{"compound": "Mg3(BO3)2", "space_group": "Pnnm", "method": "HSEsol", "lattice parameter a [Å]": 4.470, "unit-cell parameter b [Å]": 5.346, "c [Å]": 8.364, "experimental value": "a = 4.497, b = 5.398, c = 8.416 Å (diffraction, on the paper's own axes)"}
{"compound": "orthorhombic praseodymium scandate", "method": "DFT (PBEsol)", "average volume per atom [Å3/atom]": 12.9, "experimental value": "volume 13.01 Å³/atom (298 K, diffraction)"}
{"compound": "BiCdO2Cl", "space_group": "P2_1/m, No. 11", "method": "DFT (PBEsol)", "lattice parameter a [Å]": 6.062, "unit-cell parameter b [Å]": 4.165, "c [Å]": 7.531, "β angle [degrees]": 99.70, "experimental value": "a = 7.588, b = 4.14, c = 6.059 Å (293 K, powder X-ray diffraction, on the paper's own axes)"}
{"compound": "inverse spinel CuFe2O4", "space_group": "Imma", "method": "HSEsol", "average volume per atom [Å3/atom]": 10.3}
{"compound": "cubic Cs2KMnF6", "method": "r2SCAN meta-GGA", "lattice parameter a [Å]": 9.029, "experimental value": "a = 9.067 Å (single crystal, single-crystal X-ray diffraction)"}
{"compound": "B1 ytterbium arsenide", "method": "revPBE+D3", "E_form [eV/atom]": -1.19, "experimental value": "formation enthalpy -61.8 kcal/mol (NaCl structure)"}
{"compound": "orthorhombic CaZrO3", "space_group": "Pnma", "method": "r2SCAN meta-GGA", "atomisation energy per atom [eV/atom]": 6.85}
{"compound": "RbSn2Br5", "space_group": "I4/mcm, No. 140", "method": "BLYP", "E_form [eV/atom]": -1.08}
{"compound": "zinc-blende aluminum arsenide", "space_group": "F-43m, No. 216", "method": "PET-OMat, harmonic, on a structure that the potential relaxed and DFT didn't", "remark": "without LO-TO splitting", "highest optical phonon frequency at Γ [cm^-1]": 348, "experimental value": "highest zone-centre phonon 363 cm⁻¹ (zinc blende, Raman)"}
{"compound": "zinc arsenide (Zn3As2)", "space_group": "P4_2/nmc, No. 137", "method": "rev-vdW-DF2", "average volume per atom [Å3/atom]": 20.7, "experimental value": "volume 20.33 Å³/atom (diffraction)"}
{"compound": "CsCl-type TlBr", "space_group": "Pm-3m", "method": "BLYP", "optical dielectric constant": 5.05, "experimental value": "electronic permittivity 5.41 (CsCl type)"}
{"compound": "manganese tetraboride (MnB4)", "space_group": "P2_1/c, No. 14", "method": "B3LYP", "average volume per atom [Å3/atom]": 7.3, "experimental value": "MnB4 (C2/m): volume 7.33 Å³/atom (diffraction)"}
{"compound": "Sc2Co", "space_group": "I4/mcm, No. 140", "method": "DFT-LDA", "lattice parameter a [Å]": 6.119, "c [Å]": 5.488, "experimental value": "a = 6.377, c = 5.618 Å (diffraction)"}
{"compound": "tantalum nickel sulfide (Ta2NiS5)", "space_group": "Cmcm, No. 63", "method": "vdW-DF3-opt2", "E_form [eV/atom]": -0.99}
{"compound": "bismuth zinc oxyborate (Bi2ZnB2O7)", "space_group": "Pba2, No. 32", "method": "DFT (PBEsol)", "lattice parameter a [Å]": 10.798, "unit-cell parameter b [Å]": 10.954, "c [Å]": 4.896, "experimental value": "a = 10.823, b = 11.016, c = 4.884 Å (293 K, diffraction, on the paper's own axes)"}
{"compound": "hexagonal cadmium sulfide", "method": "OFR2", "E_form [eV/atom]": -0.71, "experimental value": "formation enthalpy -34.5 kcal/mol (α, wurtzite, 298 K)"}
{"compound": "Bi3(TeO6)(BO3)", "space_group": "P6_3, No. 173", "method": "vdW-DF2", "E_form [eV/atom]": -1.60}
{"compound": "ScCo2", "space_group": "Fd-3m, No. 227", "method": "HSE06 hybrid DFT", "Sc spin moment [μB]": 0.44, "Co spin moment [μB]": 1.97}
{"compound": "inverse spinel nickel ferrite", "space_group": "Imma, No. 74", "system": "DFT+U geometry obtained with the r2SCAN functional", "method": "PBEsol with its own U and V", "Fe spin moment [μB]": 3.90, "experimental value": "NiFe2O4 (inverse spinel, Fd-3m): ordered moment 4.73 μB (for Fe, octahedral B site, neutron diffraction)"}
{"compound": "Nb5Ga3", "space_group": "I4/mcm, No. 140", "method": "PET-OMat (a learned potential that was trained on PBE), at its own relaxed structure and not DFT's", "E_form [eV/atom]": -0.32, "experimental value": "formation enthalpy -212 kJ/mol (powder, high-temperature direct synthesis calorimetry)"}
{"compound": "δ′-LiAl3", "space_group": "Pm-3m, No. 221", "method": "SCAN", "E_form [eV/atom]": -0.10}
{"compound": "calcium stannate (CaSnO3)", "space_group": "Pnma, No. 62", "method": "r2SCAN+D4", "second-order elastic constant C33 [GPa]": 268, "second-order elastic constant C44 [GPa]": 81.2, "second-order elastic constant C66 [GPa]": 101}
{"compound": "MoSi2-type Hf2Cu", "space_group": "I4/mmm", "method": "r2SCAN meta-GGA", "atomisation energy per atom [eV/atom]": 5.74}
{"compound": "Pb2V2O5(SeO3)2", "space_group": "P-1, No. 2", "method": "HSEsol", "average volume per atom [Å3/atom]": 13.7, "experimental value": "volume 14.04 Å³/atom (293 K, diffraction)"}